First-principles data

VPtS2Se2 (space group C2/m), +2% axial strain in the [001] direction
functional: PBE+D3(BJ)
density of states within about 0.2 eV of the Fermi level: 0.387 states/eV per atom
spin polarisation near the Fermi level: 60.52 %
largest spin moment on one atom: 1.123 μB
energy relative to the unstrained cell: 2.234 meV/atom
uniaxial stress, positive in tension: 1.887 GPa

Ba3HfZr2O9 (space group Cmmm)
functional: DFT (PBE)
remark: doubtful: it includes the strain energy of another functional's geometry
energy of formation: -3.33 eV/atom

MnIrNiIn (space group F-43m)
functional: PET-OMat-S (machine-learned potential)
remark: without LO-TO splitting
top optical phonon: 195 cm-1

Ba2TiZrO6 (space group P4/mmm)
functional: MACE-MPA-0+D3(BJ) (machine-learned potential)
volume: 14.0 Å³/atom

AlCNi3 (space group Pm-3m)
functional: DFT (PBEsol)
volume: 10.4 Å³/atom

Nb3TiO8 (space group Cmmm), -3% uniaxial strain along [010]
functional: DFT (PBE)
remark: doubtful
shortest distance from Ti to its first shell of neighbours: 1.924 Å

ordered In0.5Ga1.5NSb (space group R3m)
functional: PET-MAD-S 1.6 (machine-learned potential)
lowest optical phonon at the zone centre (negative if imaginary): 32.18 cm⁻¹

In (space group P6/mmm)
functional: DFT (PBE)
volume: 28.2 Å³/atom
observed: In (I4/mmm): volume = 26.14 Å³/atom (diffraction)

GaAl3N4 (space group P-4m2)
functional: DFT (PBEsol)
remark: without LO-TO splitting
top optical phonon: 811 cm-1

ordered Sn0.25Ge0.75Se0.75Te0.25 (space group Pm), [100]–[010] shear strain: +5.4%
functional: SCAN
remark: doubtful: the gap is so narrow that the bands may be inverted
mean electron mass: 0.20 m_e

GeSi3 (space group R3m), +1.5% biaxial strain in the (0001) plane
functional: GFN1-xTB (tight binding)
lowest optical phonon at the zone centre (negative if imaginary): 79.81 cm⁻¹

epsilon-InSe (space group P-6m2), +2% biaxial strain in the (0001) plane
functional: PBE+D3(BJ)
lattice constant a: 4.105 Å
lattice constant c: 16.28 Å
density: 5.419 g/cm³
mean distance to the nearest neighbour: 2.673 Å
shortest distance from Se to its first shell of neighbours: 2.673 Å
longest distance from Se to its first shell of neighbours: 2.674 Å
observed: unstrained InSe (P-6m2): a = 4.005, c = 16.64 Å (X-ray diffraction); unstrained InSe (phase not stated): density = 5560 kg/m³